Calculated properties

PtS2 (P-3m1) / r2SCAN+rVV10 (remark: doubtful: it relaxed to a cell whose proportions differ from the given one's by over 8%) / computed band gap: 0.77 eV [experiment: band gap 0.95 eV]
Zn$_2$HfPbO$_6$ (R3, No. 146) / HSE06@PBE / computed band gap: 3.03 eV
SnSe$_2$ (P6$_3$mc, No. 186), in the unit cell of SnS$_2$ / r2SCAN+D3(BJ) / computed band gap: 0.42 eV [experiment: unstrained SnSe2 (1T layered hexagonal (trigonal), P-3m1): band gap 1.0 eV (optical absorption)]
Pb6SeS5 (C2/m), -0.75% biaxial strain in the (010) plane / LDA / computed band gap: 0.00 eV
HfTiSe$_4$ (C2/m, No. 12), -2.25% equibiaxial strain in (001), other strain components zero / LDA / computed band gap: 0.00 eV
BGaAlSb$_3$ (P3m1, No. 156) / GGA-PBEsol / computed band gap: 0.00 eV
Hf$_3$TiS$_5$Se$_3$ (P3m1, No. 156) / rVV10 / computed band gap: 0.22 eV
Sc$_7$AlN$_8$ (Fmm2, No. 42) / LDA / computed band gap: 0.48 eV
cubic LaAlO3 (Pm-3m) / RPBE / computed band gap: 3.61 eV [experiment: LaAlO3 (perovskite): band gap 5.6 eV (d-state bandgap)]
cubic perovskite SrFeO3 (Pm-3m), spins alternating (001) planes / GGA-PBEsol / computed band gap: 0.00 eV [experiment: SrFeO3 (Pm-3m): band gap 0.0 eV (film, ellipsometry)]
MgCd$_3$Cu$_2$O$_6$ (P3m1, No. 156) / revTPSS / computed band gap: 0.00 eV
In2GaAlP4 (P3m1) / GGA-PBE / computed band gap: 0.68 eV [experiment: Al0.25Ga0.25In0.5P (alloy, F-43m): band gap 2.25 eV (disordered alloy, at direct-indirect crossover composition)]
BiSbSe$_2$Te, ultrathin sheet, uniaxial strain of +4% parallel to the shortest primitive vector / RPBE / computed band gap: 0.73 eV
MgZnO$_2$ (R$\bar{3}$m, No. 166) / PBE0@PBE / computed band gap: 4.88 eV [experiment: Mg0.5Zn0.5O (alloy): band gap 4.5 eV (film)]
RbBe$_2$BO$_3$F$_2$ (R32, No. 155) / GGA-PBEsol / computed band gap: 6.07 eV [experiment: optical gap 8.18 eV (UV absorption edge)]
ScGaAl2Sb4 (Cm) / GGA-PBEsol / computed band gap: 0.78 eV